Simulation summary

compound, symmetry, case, functional, remark, result, expt.
Ba5Ga6, P-6m2, -, hybrid DFT (HSE06), -, theoretical band-gap energy 0.00 eV, -
V2MoO6, P-31m, +1.2% biaxial strain in the (0001) plane, PBEsol+DMFT, -, highest long-lived on-site d-electron moment in the paramagnetic (PM) phase 1.599 μB; largest instantaneous d-shell magnetic moment 2.048 μB; mass enhancement m*/m 4.567, -
Ni3AuSn2, P6/mmm, P6/mmm order with 67% unlike pairs, DFT (r2SCAN), -, V/N 16.7 Å³ per atom, -
RbLiCuP, P21/m, -, DFT (r2SCAN), -, harmonic mean of the directional hole effective masses 0.297 m₀, -
1:2 ordered perovskite Ba3MgTa2O9, -, -, MACE-MPA-0 (machine-learned potential), -, V/N 14.1 Å³ per atom, volume 13.65 Å³/atom (diffraction)
Y2Mo2C3, C2/m, -, DFT (r2SCAN), -, lattice constant a 11.76 Å; cell length b 3.345 Å; unit-cell parameter c 5.729 Å; density ρ 6.478 g/cm³; mean distance to the closest neighbouring atom 2.181 Å; angle β between the conventional lattice vectors a and c 112.6 °, -
NdNiO2, P4/mmm, -, optPBE-vdW, -, V/N 12.7 Å³ per atom, volume 12.61 Å³/atom (diffraction)
Ti4Mn3Rh, P4/mmm, -1.5% uniaxial strain along [110], DFT (r2SCAN), "doubtful: the average over energy may be far from the value at the Fermi level itself, and can even change the other way", DOS near EF (about ±0.2 eV) 0.807 states/eV per atom, -
CoPtAl6, R3m, -, SevenNet-0 (machine-learned potential), -, GH 28.99 GPa; VRH-averaged elastic modulus E 79.58 GPa; elastic stiffness coefficient c11 176.1 GPa; elastic stiffness coefficient c12 114.7 GPa; elastic stiffness coefficient c13 72.34 GPa; elastic stiffness coefficient c33 113.1 GPa, -
IrCoNi2Al4, Amm2, -, PET-OMat-S (machine-learned potential), -, bulk modulus K 175 GPa, -
AgInTe2, Pna21, -, GW (G0W0 from HSE06), -, median photon energy of the optical transitions 4.348 eV, -
MnPdNiGa, I-4m2, -, DFT (PBEsol), -, V/N 12.9 Å³ per atom, -
Tl2ZnF4, I4/mmm, -, DFT-LDA, -, harmonic mean of the directional hole effective masses 1.726 m₀, -
LiAlSe2, I-42d, "-2.4% uniaxial strain along [100], other dimensions held", hybrid DFT (HSE06), -, mean distance to the closest neighbouring atom 2.417 Å; minimum first-shell distance around Li 2.520 Å; maximum first-shell bond length around lithium 2.523 Å, -
Ti3V2N4, C2/m, at 4 GPa, rev-vdW-DF2, -, DOS near EF (about ±0.2 eV) 0.291 states/eV per atom, -
Sr5CaCd4, P4/mmm, "+2% biaxial strain in the (001) plane, other dimensions held", DFT (PBEsol), -, theoretical band-gap energy 0.00 eV, -
C5H10N2O5, C2/c, at 1.5 GPa, HSE06+D3(BJ), -, theoretical lowest direct bandgap 6.353 eV, -
In3GaAl2N6, P1, -, DFT (r2SCAN), -, density ρ 5.892 g/cm³; mean distance to the closest neighbouring atom 1.961 Å; lattice constant a 6.617 Å; cell length b 6.673 Å; unit-cell parameter c 8.764 Å, -
WTeO6, R-3, -, GW (G0W0 from PBE), -, theoretical band-gap energy 3.38 eV, -
TiVPd10, C2/m, -, PET-OMat-S (machine-learned potential), -, ΔEf -0.36 eV atom⁻¹, -
SnGe4SSe4, R3m, -, rev-vdW-DF2, -, V/N 23.4 Å³ per atom, -
N, P21, -, rev-vdW-DF2, -, theoretical band-gap energy 6.91 eV, "N2 (Pa-3): optical gap 8.5 eV (film, 6 K, VUV absorption)"
Ru3Cu2Co7, P3m1, on the lattice of Ru3Al2Co7, DFT (PBEsol), -, DOS near EF (about ±0.4 eV) 1.011 states/eV per atom; degree of spin polarisation around EF -30.66 %; largest single-site spin moment (m_max) 1.738 μB, -
Pb3Hg3S2Te4, P4mm, -, PET-OMat-S (machine-learned potential), -, ΔEf -0.18 eV atom⁻¹, -